Calculated properties

[HSE06@PBE] WSSe [P-3m1]: theoretical band gap = 1.16 eV; vs measured: WSSe (P3m1): optical gap 1.89 eV (film, 1 layer, 4 K, reflectance contrast and photoluminescence)
[DFT-PBEsol] ClKO3 phase II [R3m]: theoretical band gap = 5.00 eV; vs measured: ClKO3 (P21/m): band gap 8.0 eV (reflection and photoemission yield spectra)
[HSE06@PBE] AlGaO3(11-20) surface [R-3], t_film = 7.4 Å: theoretical band gap = 3.90 eV; vs measured: AlGaO3 (alloy, R-3c): band gap 6.45 eV (film, XPS energy-loss onset)
[HSE06+D3(BJ)-ATM] O4TiV [Pmn21]: theoretical band gap = 2.49 eV
[GFN1-xTB (tight binding)] MoS2Se2W, 2D form: theoretical band gap = 1.68 eV
[DFT-PBE] CoNiSi [Pmn21], (100) surface, 5.5 Å film: theoretical band gap = 0.00 eV
[DFT-PBE] Hf2Se8SnZr, 2D form: theoretical band gap = 0.00 eV
[DFT (LDA)] BrGaS [Pmmn], 2D form, thickness of 2 layers: theoretical band gap = 1.27 eV
[WC] CsCl-type iron rhodium(110) surface, t_film = 12.6 Å: theoretical band gap = 0.00 eV
[revPBE] MgAgAs-type AuPbY(110) surface, t_film = 9.5 Å: theoretical band gap = 0.00 eV
[DFT-PBEsol] B20 cobalt monosilicide(001) surface [P213], t_film = 13.2 Å: theoretical band gap = 0.00 eV
[DFT (LDA)] ordered GeS0.5Se0.5 [Pmc21], 2D form, thickness of 3 layers: theoretical band gap = 0.92 eV; vs measured: bulk GeS0.5Se0.5 (alloy, Pnma): band gap 1.28 eV (optical absorption)